Calculated properties

Crystal	Space group	System	measured	Functional	Calculated energy gap [eV]
TiPd<sub>5</sub>Si<sub>4</sub>	#123	on the lattice of TiRu5Si4	-	HSEsol	0.00
osmium diboride	#194	-	OsB2 (Pmmn): band gap 0 eV (a metal, no gap)	rev-vdW-DF2	0.00
thortveitite (scandium disilicate)	#12	-1.2% biaxial strain in the (001) plane	-	DFT-r2SCAN	4.99
zinc-blende ZnTe	-	+2.25% shear strain between [001] and [110]	unstrained ZnTe (F-43m): band gap 2.3 eV (bulk)	DFT-r2SCAN	1.71
W<sub>5</sub>Mo	#123	-	-	DFT-r2SCAN	0.00
CsKS	#129	-	-	GW (G₀W₀@PBEsol)	3.94
SnGe<sub>5</sub>N<sub>8</sub>	#216	-1.6% biaxial strain in the (001) plane	-	DFT-HSE06	3.20
niobium-tin	#223	on the lattice of Mo3Sn	unstrained Nb3Sn (A15, Pm-3n): band gap 0 eV (a metal, no gap)	HSE12	0.00
GaAlNAs	#9	-	-	DD-RSH-CAM	1.97
MgPbPAs	#24	-	-	RS-DDH	0.56
YInCu<sub>2</sub>O<sub>4</sub>	#187	2 + 2 superlattice	-	DFT-HSE06	1.79
Mo<sub>3</sub>Rh	#194	-	-	OFR2	0.00
strontium molybdate	#63	-	-	DFT-HSE06	5.42
OsPt5	Cmmm	-	-	DFT-PBEsol	0.00
SnPb3Se2Te2	R3m	-	-	DFT-HSE06	0.68
MnPt<sub>8</sub>	#139	+2.25% shear strain between [100] and [001]	-	HISS	0.00
CuCo2Al3	P4/mmm	-	-	DFT-HSE06	0.00
Ru<sub>4</sub>PtAl<sub>5</sub>	#123	on the lattice of Co4PtAl5	-	r2SCAN+rVV10	0.00
Li<sub>2</sub>H<sub>6</sub>PtO<sub>6</sub>	#147	-1.5% biaxial strain in the (0001) plane	-	HSE06+D3	4.61
CdSe	R3m	-	CdSe (hexagonal (α)): band gap 1.7 eV (direct)	DFT-HSE06	1.54
Na<sub>2</sub>PbCdCl<sub>6</sub>	#146	+1.5% uniaxial strain along [1-100]	-	DFT-PBEsol	3.32
In<sub>2</sub>GaAlN<sub>4</sub>	#6	-	-	evGW0@r2SCAN	1.45
HfSnO<sub>4</sub>	#88	-	-	DFT-HSE06	4.96
Hf2TiN	Cmmm	-	-	DFT-HSE06	0.00